[r²SCAN] hafnium digermanide (HfGe2) [Cmcm], -1.5% (001) biaxial strain: lowest optical phonon frequency at Γ (imaginary shown as negative) = 71.51 cm-1
[PBEsol] LaIrCu [P-6m2]: ΔHf = -0.31 eV per atom
[r²SCAN] Ti4AlN2S [P-6m2], lattice fixed to that of Ti4AlC2S: calculated band gap Eg = 0.00 eV
[HSE06] CdPb2S3 [Immm], +1.6% (001) biaxial strain: calculated minimum vertical band gap = 1.751 eV
[PBEsol] strontium carbide-I, +1.2% (110) biaxial strain (remark: without LO-TO splitting): maximum zone-center phonon frequency (no LO-TO splitting) = 1855 cm-1 [lab value: unstrained SrC2 (I4/mmm): highest zone-centre phonon = 1850 cm⁻¹ (powder)]
[PBEsol+D3(BJ)] copper(III) fluoride (CuF3) [C2/m], -1.6% (001) biaxial strain: magnetic moment per atom = 0.50 μB per atom
[HSE06] Cd3HgSeTe3 [R3m]: calculated minimum vertical band gap = 0.821 eV
[PET-OMAD-S (machine-learned potential)] Sc3InN4 [I4/mmm], under uniaxial strain of +1% in the [001] direction: volume per atom = 11.6 Å³/atom
[PET-MAD-S 1.6 (machine-learned potential)] MgHf2Zr [P4mm] (remark: without LO-TO splitting): maximum zone-center phonon frequency (no LO-TO splitting) = 218 cm-1
[PBEsol] TaAu5 [C2/m], under 6 GPa pressure: N(E) within ~0.2 eV of EF = 0.441 states/eV per atom
[PBEsol] TaNb2Ag6In3 [Cmmm]: lowest optical phonon frequency at Γ (imaginary shown as negative) = 61.60 cm-1
[PET-OMat-S (machine-learned potential)] MgRuNi2C [P4/mmm]: stiffness matrix element C44 = 90.13 GPa, Hill-averaged Poisson ratio = 0.277, polycrystalline P-wave velocity = 6.614 km/s, transverse sound velocity vt of the polycrystalline aggregate = 3.676 km/s, Debye characteristic temperature from elastic data = 535.8 K
[optB88-vdW] theta-TaN [P-6m2]: lowest optical phonon frequency at Γ (imaginary shown as negative) = 513.1 cm-1
[LDA] Cu5Ga [Cmmm], (001)-plane biaxial strain: +2%, cell clamped out of plane: N(E) within ~0.2 eV of EF = 0.315 states/eV per atom
[r²SCAN] Cd2Sn2NAs3 [C2]: K0 = 66 GPa
[HSE06] InGa5AlP7 [R3m]: calculated minimum vertical band gap = 2.104 eV
[HSE06] LaYCu2O2Te2 [P4mm]: calculated band gap Eg = 1.99 eV
[PBEsol] SrCuIrGe2 [I-4m2]: electron-phonon resistivity at 300 K = 24.5 μΩ cm
[r²SCAN] CsRb3Sr2Ca2As4 [Fmm2]: mean Cs NN distance = 3.553 Å
[N12] PdSnSb [F-43m]: N(E) within ~0.2 eV of EF = 0.582 states/eV per atom, mean carrier speed at the Fermi energy = 7.467 10⁵ m/s
[PBEsol] YOs2Si2 [I4/mmm]: K0 = 184 GPa
[TPSSh] GaAlB2As4 [Cm]: calculated band gap Eg = 1.18 eV
[r²SCAN] Cd3ZnSTe3 [R3m]: electron effective mass m* = 0.11 mₑ
[PET-OMat-S (machine-learned potential)] MgZn2S3 [P3m1], +0.5% (0001) biaxial strain: volume per atom = 21.3 Å³/atom